Compound & Symmetry & Method & Remark & Formation energy [eV per atom] & experimental value \\
\hline
MnPt5 & C2/m & hybrid DFT (HSE06) & not the ground state; doubtful & -0.38 & - \\
CsBr$_{3}$ & R$\bar{3}$m, #166 & DFT (r2SCAN) & - & -1.23 & CsBr3 (Pnma): formation enthalpy -432.6 kJ/mol, or -1.121 eV/atom (298.15 K, National Bureau of Standards evaluation of measurements) \\